Simulation summary

According to PET-OMat-S (machine-learned potential), SrAl2Si2 (space group P-3m1) has a cell volume per atom of 22.9 Å3/atom.

According to DFT (PBE), MgCuO2 (space group P-6m2) has a cell volume per atom of 11.2 Å3/atom.

At the DFT (PBEsol) level, BaSr2Sn3O9 (space group P4/mmm) (+1.5% biaxial strain in the (001) plane) shows a cell volume per atom of 13.9 Å3/atom.

According to r2SCAN+rVV10, SnO2 (tin dioxide) (space group P42/nmc) has a cell volume per atom of 11.2 Å3/atom. Experimentally, SnO2 (P42/mnm) has a volume of 11.97 Å³/atom (diffraction).